DFT results

At the vdW-DF3-opt2 level, a (100)-oriented surface of BaPt2As2 (barium platinum arsenide) (I4/mmm) (6.7 Å slab) (remark: doubtful) shows a DOS near E_F (about ±0.2 eV) of 0.524 states/eV per atom.
According to PBEsol, the (100) surface of Rh5Ge2Si (Pbam) (13.4 Å film) has a DOS near E_F (about ±0.2 eV) of 0.657 states/eV per atom.
At the GAM level, a thin (100)-oriented layer of Ca2Cu2Ga intermetallic (around 8 Å in thickness) shows a DOS near E_F (about ±0.2 eV) of 0.469 states/eV per atom.
According to PBEsol, Pd2Au2Ag3 intermetallic (C2/m) has a DOS near E_F (about ±0.2 eV) of 0.311 states/eV per atom, a G_H of 45.25 GPa, a Young's modulus (Voigt–Reuss–Hill average) of 123.9 GPa, a ν_VRH of 0.369, a v_L (polycrystal) of 3.980 km s⁻¹ and a transverse acoustic velocity v_T in polycrystalline form of 1.814 km s⁻¹.
At the PBEsol level, a (11-20)-oriented surface of Pt3Cu4 intermetallic (R3m) (6.7 Å slab) shows a DOS near E_F (about ±0.2 eV) of 0.842 states/eV per atom.
According to WC, a (001)-oriented surface of FeB (iron monoboride) (Pnma) (5.9 Å slab) has a DOS near E_F (about ±0.2 eV) of 0.602 states/eV per atom, a spin polarization near the Fermi level of -50.19 % and a highest spin moment of any atom of 1.858 μ_B.
According to TM, AgTeF6 (Fm-3m) has a DOS near E_F (about ±0.2 eV) of 0.173 states/eV per atom.
According to MS-PBEl, a (10-10)-oriented surface of Ca6NiSb2 (calcium nickel antimonide) (P-62m) (14.2 Å slab) has a DOS near E_F (about ±0.2 eV) of 0.529 states/eV per atom.
According to LDA, a (10-10)-oriented surface of Sr6ZnBi2 intermetallic (P-62m) (7.6 Å slab) (remark: doubtful) has a DOS near E_F (about ±0.2 eV) of 0.428 states/eV per atom.
According to r²SCAN, the (11-20) surface of YbAl2Si2 (P-3m1) (8.3 Å film) (remark: doubtful) has a DOS near E_F (about ±0.2 eV) of 0.516 states/eV per atom.
At the r²SCAN level, a (100)-oriented surface of Hf3AuGa3 intermetallic (C2/m) (9.6 Å slab) shows a DOS near E_F (about ±0.2 eV) of 0.680 states/eV per atom.
At the BLYP level, a thin (110)-oriented layer of Pd2AgSb (palladium silver antimonide) (slab thickness of about 9 Å, surface indexed in the ordered cell) (remark: doubtful) shows a DOS near E_F (about ±0.2 eV) of 0.464 states/eV per atom.
At the PBEsol level, the (11-20) surface of Ti2RhN (R-3m) (7.3 Å film) shows a DOS near E_F (about ±0.2 eV) of 0.864 states/eV per atom.
According to HSE06, the (010) surface of Ti4W (P21/m) (4.6 Å film) has a DOS near E_F (about ±0.2 eV) of 1.062 states/eV per atom.
At the PBEsol level, a (100)-oriented surface of CaZn3Ge2 (calcium zinc germanide) (C2/m) (7.2 Å slab) shows a DOS near E_F (about ±0.2 eV) of 0.299 states/eV per atom.
According to HSE06, a thin (11-20)-oriented layer of NaTiS2 (sodium titanium disulfide) (approximately 10 Å thick, with Ag on the outermost Na sites) has a DOS near E_F (about ±0.2 eV) of 0.262 states/eV per atom.
At the PBEsol level, a tetragonal Heusler SnRh2Fe(100) slab (4.1 Å slab) shows a DOS near E_F (about ±0.2 eV) of 1.005 states/eV per atom, a spin polarization near the Fermi level of -42.41 % and a highest spin moment of any atom of 3.094 μ_B.
At the HSE12s level, a (010)-oriented surface of SrRuSi2 (strontium ruthenium silicide) (P21/m) (8.1 Å slab) shows a DOS near E_F (about ±0.2 eV) of 0.498 states/eV per atom.
At the LDA level, the (11-20) surface of Zn3Al (R-3m) (8.4 Å film) shows a DOS near E_F (about ±0.2 eV) of 0.293 states/eV per atom.
At the rev-vdW-DF2 level, a (101)-oriented surface of MgZr intermetallic (P4/nmm) (8.7 Å slab) shows a DOS near E_F (about ±0.2 eV) of 1.070 states/eV per atom.
At the PBEsol level, a (11-20)-oriented surface of Sc2Pd3Sn2 intermetallic (R3m) (11.3 Å slab) shows a DOS near E_F (about ±0.2 eV) of 0.676 states/eV per atom.
According to PBEsol, a (11-20)-oriented surface of Fe3Co5 intermetallic (P3m1) (3.7 Å slab) has a DOS near E_F (about ±0.2 eV) of 1.026 states/eV per atom, a spin polarization near the Fermi level of -61.77 % and a highest spin moment of any atom of 2.955 μ_B.
According to HSE06, MnCoGe (P-62m) has a DOS near E_F (about ±0.2 eV) of 0.155 states/eV per atom, a spin polarization near the Fermi level of 95.72 % and a highest spin moment of any atom of 3.832 μ_B. In the lab, MnCoGe (hexagonal Ni2In-type, P63/mmc) shows an ordered moment of 2.4 μB (for Mn, NMR).
At the rVV10 level, a nanosheet of ZrSeTe (P63mc) (1-layer-thick film) shows a DOS near E_F (about ±0.2 eV) of 0.274 states/eV per atom.
According to r²SCAN, a (11-20)-oriented surface of Rh2Au3Zn4 intermetallic (P-3m1) (8.6 Å slab) has a DOS near E_F (about ±0.2 eV) of 0.333 states/eV per atom.
According to LDA, a (110)-oriented surface of Sc2RuIr intermetallic (Fm-3m) (6.7 Å slab) has a DOS near E_F (about ±0.2 eV) of 1.028 states/eV per atom.
According to v2-sregTM, a (10-10)-oriented surface of CaLa2Te3 (calcium lanthanum telluride) (P-3m1) (11.7 Å slab) has a DOS near E_F (about ±0.2 eV) of 0.859 states/eV per atom.
According to HSE06, a (11-20)-oriented surface of CeGa2 intermetallic (P6/mmm) (4.2 Å slab) has a DOS near E_F (about ±0.2 eV) of 0.660 states/eV per atom, a spin polarization near the Fermi level of 12.41 % and a highest spin moment of any atom of 1.137 μ_B.
At the r²SCAN level, the (100) surface of YPt2GaSi (P4/nmm) (8.3 Å film) shows a DOS near E_F (about ±0.2 eV) of 0.447 states/eV per atom.
According to HSE06, a Mn2CaNP(100) slab (Cmcm) (7.1 Å slab) has a DOS near E_F (about ±0.2 eV) of 0.168 states/eV per atom and a highest spin moment of any atom of 3.469 μ_B.
According to HSE03, a (001)-oriented surface of Nb6Mo5Ge (niobium molybdenum germanide) (Immm) (13.5 Å slab) has a DOS near E_F (about ±0.2 eV) of 0.631 states/eV per atom.
According to HSE06, a (110)-oriented surface of IrRh3 intermetallic (Pmmm) (6.6 Å slab) has a DOS near E_F (about ±0.2 eV) of 0.835 states/eV per atom.